Q: What does PET-OMAD-S (machine-learned potential) give for Mg5AgAuZn5 (space group Pm)?
A: The enthalpy of formation is -0.03 eV per atom.

Q: What does DFT-PBEsol give for Ti5Te2Se2 (space group C2/m)?
A: The DOS within ~0.2 eV of EF is 0.710 states/eV per atom.

Task: estimate the PBE+D3 result for Ga4Se3Te3 (space group Cm) (remark: doubtful: it includes the strain energy of another functional's geometry).
Answer: enthalpy of formation -0.33 eV per atom

Q: What does DFT-PBE give for Au at the Pd position (Au_{Pd}) in LiPd2Sn (space group Fm-3m) (1 in 16)?
A: The lattice parameter along the a axis is 6.371 Å, the average distance from the dopant site to its 8 nearest neighbors is 2.779 Å and the relative change in volume per atom is 0.948 %.

Q: What does DFT-PBE give for a sheet of NbWTe4 (space group Cm) (2 layers)?
A: The theoretical band gap Eg is 0.00 eV.

Task: estimate the DFT-PBE result for the In3P2As (11-20) surface (space group P3m1) (4.2 Å film).
Answer: ionization potential 5.16 eV

Task: estimate the DFT-PBEsol result for the (110) surface of diamond (carbon) (5.0 Å film, hydrogen-capped).
Answer: distance between the slab's top and bottom atomic planes, not counting H 3.725 Å and shortest distance between non-H atoms 1.517 Å

Q: What does SevenNet-0 (machine-learned potential) give for Cu2Sb-type MnAlGe (space group P4/nmm)?
A: The enthalpy of formation is -0.24 eV per atom.

Q: What does DFT-PBE give for Ti at the Tl position (Ti_{Tl}) (next to 1 As and 3 P) in TlAlPAs (space group R3m) (1 in 8)?
A: The lattice parameter along the a axis is 4.150 Å, the c is 41.07 Å, the average distance from the dopant site to its 4 nearest neighbors is 2.454 Å and the relative change in volume per atom is -1.448 %.

Q: What does DFT-HSE06 give for a sheet of SnSSe (space group Cm) (1 layer)?
A: The theoretical band gap Eg is 1.65 eV.
Experimentally, SnSSe (alloy, P-3m1) has a band gap of 1.59 eV (nanostructure, diffuse reflectance).

Q: What does DFT-PBE give for Al2PAs (space group Cm)?
A: The average volume per atom is 22.2 Å³ per atom.

Q: What does DFT-r2SCAN give for Au at the Ir position (Au_{Ir}) in IrCo3Si4 (space group R3) (1 in 4)?
A: The lattice parameter along the a axis is 6.352 Å, the c is 7.847 Å, the average distance from the dopant site to its 13 nearest neighbors is 2.633 Å and the relative change in volume per atom is 1.093 %.

Q: What does rigid-ion Morse (force field) give for SnSiGe2O8 (space group Pmmm)?
A: The Hill shear modulus is 134.8 GPa, the Hill Young's modulus EH is 346.5 GPa, the highest Γ-point phonon frequency of the simulation cell is 988.8 cm^-1 and the SnSi3O8–SnGe3O8 mixing energy (Pmmm endmembers as reference) is 18.72 meV/atom.

Task: estimate the DFT-r2SCAN result for a neutral missing Si atom (v_{Si}) (site 1 of 2) in Ge2Si (space group Pmn21) (24-atom cell).
Answer: mean radial displacement of the defect's first coordination shell (positive outward) -0.200 Å and maximum displacement of a host atom from its unrelaxed position 0.355 Å

Task: estimate the MACE-MPA-0+D3(BJ) (machine-learned potential) result for the m-zirconium dioxide (010) surface (7.8 Å film).
Answer: surface energy per unit area 2.58 J m-2
In experiments on ZrO2 (monoclinic, P21/c), the mean surface energy is 3.4 J/m² (surface enthalpy, anhydrous surface, averaged over facets, calorimetry on nanoparticles).

Task: estimate the DFT-PBE result for Ta at the Hf position (Ta_{Hf}) (site 1 of 2) in D024 HfPd3 (25% Ta).
Answer: lattice parameter along the a axis 5.631 Å, c 9.314 Å, average distance from the dopant site to its 12 nearest neighbors 2.811 Å and relative change in volume per atom -0.736 %